Computed values

r2SCAN meta-GGA gives a neutral N vacancy (next to 3 Al and 1 Sc) in Sc2Al3N5 (Imm2) (50-atom cell, from the pure elements) a formation energy of 5.05 eV. HISS predicts that the (111) surface plane of nickel nitride Ni8N (Fm-3m) (4.1 Å thin film) (remark: doubtful: this k-mesh is coarse for a metal) has an electron work function of 4.41 eV. rSCAN gives Va_{Zr}^× in Zr-Nb-Pd compound Zr2Nb2Pd (I4/mmm) (25-atom cell, chemical potentials of the pure elements) (remark: doubtful: it includes the strain energy of another functional's geometry) a formation energy of 2.99 eV. r2SCAN meta-GGA predicts that the (110) surface of Sc6N5 (C2/m) (13.6 Å film) has an electron work function of 3.07 eV. MS-PBEl predicts that NiAg2Cu2Ir2 (Cm) (remark: doubtful: it includes the strain energy of another functional's geometry) has an energy relative to the composition-weighted average of NiAg2Cu4 and NiAg2Ir4 in their Cm forms of 94.73 meV/atom. HISS gives TaW3Mo3N7 (Cm) a DOS near EF (about ±0.4 eV) of 0.388 states/eV per atom. HSE06 hybrid DFT gives the (11-20) surface plane of HfTeH2 (R3m) (10.6 Å thin film) a computed band gap of 1.59 eV. r2SCAN meta-GGA predicts that W_{Mn} (next to 3 Hf, 6 Mn and 3 Ti) in Hf-Ti-Mn-Zn compound HfTi2Mn8Zn (P3m1) (4.17% W-doped) has a cell parameter a of 4.752 Å, a length of lattice vector c of 7.810 Å, a doped-site bond distance d_avg, averaged over the 12 nearest neighbours of 2.675 Å and a volumetric strain based on volume per atom of 1.666 %. r2SCAN meta-GGA predicts that the Zr-Co-Ni-Pt compound Zr4CoNiPt2 (Pm) has a DOS near EF (about ±0.4 eV) of 0.734 states/eV per atom, a shear modulus (VRH average) of 42.25 GPa, an isotropic Young's modulus in the Voigt–Reuss–Hill (VRH) scheme of 116.5 GPa, an energy relative to the composition-weighted average of Zr2CoPt and Zr2NiPt in their Pmc21 forms of -4.834 meV/atom, a VRH Poisson's ratio of 0.380 and a vL (polycrystal) of 4.627 km s⁻¹. DFT (PBEsol) predicts that B_{i}^× in U3Si2C2 (I4/mmm) (35-atom cell, chemical potentials of the pure elements) has a formation energy of 1.03 eV. HSE06 hybrid DFT predicts that the iridium silicide IrSi (P2_1/c) (remark: doubtful: it includes the strain energy of another functional's geometry) has an E_form of -0.82 eV/atom. As measured, IrSi (Pnma) has a formation enthalpy of -128 kJ/mol, or -0.661 eV/atom (298 K). r2SCAN+D3(BJ) predicts that a two-dimensional crystal of In2SSe2 (C2/m) (2 monolayers) has a mean distance to the closest neighbouring atom of 2.575 Å, a thickness between the outermost atoms of 17.74 Å and an average interlayer spacing of 10.11 Å. HSE03 gives a (100)-oriented slab of Zr-Zn-In compound Zr2ZnIn (thickness ≈ 11 Å, indexed as {110} in the underlying tetragonal cell, Sn substituted for the outermost In) a DOS near EF (about ±0.2 eV) of 0.674 states/eV per atom. r2SCAN meta-GGA gives Va_{Rh}^× in Rh-Pt compound Rh3Pt (Pm-3m) (supercell size: 32 atoms) a DOS near EF (about ±0.4 eV) of 1.445 states/eV per atom. HSE06 hybrid DFT gives the (010) surface plane of silver selenide Ag2Se (Pnma) (9.6 Å thin film) a computed Eg^dir of 1.576 eV. As measured, bulk Ag2Se (orthorhombic, P212121) has a band gap of 0.15 eV. DFT (PBEsol) predicts that the Pt-Au compound Pt4Au5 (I4/mmm) has a V/N of 16.1 Å3/atom. MACE-MPA-0+D3(BJ) (machine-learned potential) gives the indium sulfide InS (R-3m) a V/N of 27.1 Å3/atom. When InS (Pnnm) is measured, the volume is 23.29 Å³/atom (diffraction). r2SCAN meta-GGA gives a neutral Sb vacancy (site 2 of 3) in Ga7As2Sb5 (I-4m2) (28-atom cell, from the pure elements) a formation energy of 3.20 eV. N12 predicts that the (110) surface plane of Y-Ir-Zn compound Y8IrZn2 (C2/m) (14.5 Å thin film) has an electron work function of 2.80 eV. r2SCAN meta-GGA gives a (001)-oriented slab of CeSbTe (roughly 9 angstroms thick) a magnetic moment per atom of 0.30 μB per atom. optB88-vdW gives the Sc-Pd-Ni compound Sc4PdNi3 (R-3m) a DOS near EF (about ±0.4 eV) of 0.711 states/eV per atom. r2SCAN meta-GGA gives the hafnium titanium nitride HfTi4N4 (I4/m) a cell parameter a of 6.835 Å, a length of lattice vector c of 4.220 Å, a volumetric mass density of 7.176 g/cm3, a mean distance to the closest neighbouring atom of 2.072 Å and a separation of the closest pair of atoms of 2.056 Å. HSE06 hybrid DFT predicts that a neutral H interstitial in BaCoTaO5 (C2/c) (32-atom cell) has a maximum host-atom displacement of 0.234 Å. vdW-DF2 predicts that the (001) surface plane of tantalum molybdenum silicide TaMoSi (Pnma) (8.0 Å thin film) has an electron work function of 4.82 eV.